Simulation summary

r²SCAN gives ScHf4N4 (space group I4/m) a volume per atom of 13 A^3/atom.

r²SCAN predicts that Nd$_{2}$Co$_{2}$In (space group Cmmm, orthorhombic) has a volume per atom of 23 A^3/atom.

r2SCAN+rVV10 predicts that GaS (space group R$\bar{3}$m, rhombohedral) has a volume per atom of 22 A^3/atom. As measured, GaS (P63/mmc) has a volume of 21.57 Å³/atom (diffraction).

r²SCAN predicts that Li$_{4}$CuGa$_{3}$ (space group R3m, rhombohedral) has a volume per atom of 14 A^3/atom.

r²SCAN gives Ba$_{3}$Ag$_{3}$Au$_{2}$ (space group Cmcm, orthorhombic) a volume per atom of 31 A^3/atom.

rev-vdW-DF2 gives SrTe2 (space group I4/mcm) a volume per atom of 34 A^3/atom.

r²SCAN gives KInCr$_{2}$O$_{8}$ (space group R$\bar{3}$, rhombohedral) a volume per atom of 14 A^3/atom.

r²SCAN predicts that Cu$_{5}$Au$_{4}$Al (space group P$\bar{1}$, triclinic) has a volume per atom of 14 A^3/atom.

r²SCAN predicts that CuIn$_{2}$PS$_{2}$ (space group I$\bar{4}$m2, tetragonal) has a volume per atom of 23 A^3/atom.

r2SCAN+rVV10 gives Cs$_{2}$CdSnTe$_{4}$ (space group I$\bar{4}$2m, tetragonal) a volume per atom of 39 A^3/atom.

r²SCAN gives AgAl$_{5}$S$_{8}$ (space group P$\bar{4}$, tetragonal) a volume per atom of 21 A^3/atom.

HSE06 gives Bi$_{2}$Ge$_{2}$O$_{7}$ (space group C2/m, monoclinic) a volume per atom of 15 A^3/atom.

r²SCAN predicts that Pd3Te4 (space group C2/m) has a volume per atom of 24 A^3/atom.

r2SCAN+rVV10 gives Ge$_{3}$TeSe$_{2}$ (space group P$\bar{3}$m1, trigonal) a volume per atom of 26 A^3/atom.

r²SCAN predicts that ZrTi2O (space group Cc) has a volume per atom of 15 A^3/atom. Measurements on ZrTi2O (Cmmm) find a volume of 15.04 Å³/atom (diffraction).

r2SCAN+rVV10 predicts that ordered ZnTe$_{0.25}$Se$_{0.75}$ (space group R3m, rhombohedral) has a volume per atom of 24 A^3/atom.

r2SCAN+rVV10 gives Te$_{2}$Se (space group P6$_{3}$mc, hexagonal) a volume per atom of 30 A^3/atom.

r²SCAN predicts that ordered TiSn$_{0.25}$Si$_{0.75}$ (space group P2$_{1}$/m, monoclinic) has a volume per atom of 16 A^3/atom.

r2SCAN+U gives CuMg$_{2}$O$_{3}$ (space group Immm, orthorhombic) a volume per atom of 9 A^3/atom.

r²SCAN predicts that ReMn$_{3}$As$_{4}$ (space group Pm, monoclinic) has a volume per atom of 17 A^3/atom.

r²SCAN gives YAs$_{5}$O$_{14}$ (space group Pnma, orthorhombic) a volume per atom of 14 A^3/atom.

PBEsol predicts that beta-CoGa has a volume per atom of 11 A^3/atom. Experimentally, CoGa (Pm-3m) has a volume of 11.98 Å³/atom (diffraction).

r²SCAN gives Y$_{2}$In (space group P6$_{3}$/mmc, hexagonal) a volume per atom of 28 A^3/atom. Measurements on Y2In (P63/mmc) find a volume of 28.26 Å³/atom (diffraction).

r²SCAN predicts that ordered Cd$_{0.8}$Zn$_{0.2}$Te (space group R3m, rhombohedral) has a volume per atom of 34 A^3/atom.

r²SCAN predicts that Tb$_{2}$CoOs$_{3}$ (space group R$\bar{3}$m, rhombohedral) has a volume per atom of 17 A^3/atom.

r²SCAN predicts that ordered AlSb$_{0.125}$P$_{0.875}$ (space group F$\bar{4}$3m, cubic) has a volume per atom of 22 A^3/atom.

r2SCAN+rVV10 predicts that Lu$_{3}$InS$_{6}$ (space group Cmc2$_{1}$, orthorhombic) has a volume per atom of 22 A^3/atom.

r²SCAN predicts that MgMn2O4 (space group I41/amd) has a volume per atom of 11 A^3/atom. Experiment gives it a volume of 10.88 Å³/atom (diffraction).

r²SCAN gives Mg$_{2}$Ta$_{2}$O$_{7}$ (space group C2/m, monoclinic) a volume per atom of 14 A^3/atom.

r²SCAN predicts that Li$_{3}$Cu$_{4}$Al$_{2}$ (space group P$\bar{3}$m1, trigonal) has a volume per atom of 13 A^3/atom.

r²SCAN predicts that MnCu$_{8}$ (space group I4/mmm, tetragonal) has a volume per atom of 12 A^3/atom.

r²SCAN gives VMo$_{2}$C$_{2}$ (space group R$\bar{3}$m, rhombohedral) a volume per atom of 11 A^3/atom.